Calculated properties

HSE06 predicts that a Ga_{Ni} center in wolframite-type MoNiO4 (substitution level 1/4) (remark: not the ground state) has a calculated maximum bandgap in the neighbourhood of the Fermi energy of 2.152 eV, a calculated gap between the highest occupied and lowest unoccupied levels of 0.263 eV, a net magnetic moment of the simulation cell (spin only) of 5 μ_B and a maximum site-projected spin moment of 1.726 μ_B. Experimentally, undoped MoNiO4 (P2/c) has a band gap of 1.7 eV (polycrystal, 295 K, optical reflectance edge).